AgOs2S2Cl [I4/mmm] was studied in r²SCAN, where its volume equals 20.0 Å³/atom.
Within PBEsol, hexagonal Er15Lu48Si (erbium lutetium silicide) [P-6m2] is found to have a volume of 27.5 Å³/atom.
BaMg2CdGa2Ge2O10F2 [C2] was studied in HSE06, where its volume equals 13.7 Å³/atom.
triclinic Si3S5 [P-1] was studied in r²SCAN+rVV10, where its volume equals 25.0 Å³/atom.
Within r²SCAN, Nb12As4O [I-42m] (no spin) is found to have a volume of 16.6 Å³/atom.
orthorhombic ordered HfGa0.5Al0.5 [Amm2] was studied in r²SCAN, where its volume equals 18.5 Å³/atom.
Within r²SCAN+rVV10, Sb8Te9 [R-3m] is found to have a volume of 32.5 Å³/atom. When it is measured, the volume is 31.85 Å³/atom (293 K, diffraction).
Within r²SCAN+rVV10, LuTe3 [P21] is found to have a volume of 33.4 Å³/atom.
cubic Li3TaTe4 (lithium tantalum telluride) [I-43m] was studied in r²SCAN, where its volume equals 25.4 Å³/atom.
Within r²SCAN+rVV10, rhombohedral MoIn26P26Cl [R3m] is found to have a volume of 25.6 Å³/atom.
rhombohedral CsSc4B6O2 [R-3m] was studied in r²SCAN+rVV10, where its volume equals 11.8 Å³/atom.
Within PBEsol, tetragonal ScRh4Si2 (scandium rhodium silicide) [P42/mnm] is found to have a volume of 14.7 Å³/atom.
LaIr2Ga3 [Cmcm] was studied in r²SCAN, where its volume equals 18.3 Å³/atom.
trigonal AgZr7S14 (silver zirconium sulfide) [P-3] was studied in r²SCAN+rVV10, where its volume equals 22.7 Å³/atom.
triclinic Al2Ge5O13 [P-1] was studied in r²SCAN+rVV10, where its volume equals 9.1 Å³/atom.
Within r²SCAN, Nb2Fe3Al [P63/mmc] is found to have a volume of 13.9 Å³/atom.
In5Al3(BO3)8 [R-3] was studied in r²SCAN, where its volume equals 9.5 Å³/atom.
tetragonal Tc5Ge2As5 [P-4n2] was studied in r²SCAN+rVV10, where its volume equals 16.0 Å³/atom.
celestite (SrSO4) was studied in r²SCAN, where its volume equals 12.8 Å³/atom. As measured, it has a volume of 12.78 Å³/atom (diffraction).
trigonal Be11GeSe12 [P-31m] was studied in r²SCAN, where its volume equals 19.9 Å³/atom.
rhombohedral Sb2Te3 [R-3m] was studied in rev-vdW-DF2, where its volume equals 32.8 Å³/atom. Measurements on it find a volume of 31.97 Å³/atom (302 K, diffraction).
Within r²SCAN+rVV10, monoclinic Mg25SnSe27 (magnesium tin selenide) [Cm] is found to have a volume of 26.4 Å³/atom.
Within r²SCAN+rVV10, trigonal SiBCP [P3m1] is found to have a volume of 11.2 Å³/atom.
Within r²SCAN, tetragonal CsYRu4Ge2As2 [P4/mmm] is found to have a volume of 21.3 Å³/atom.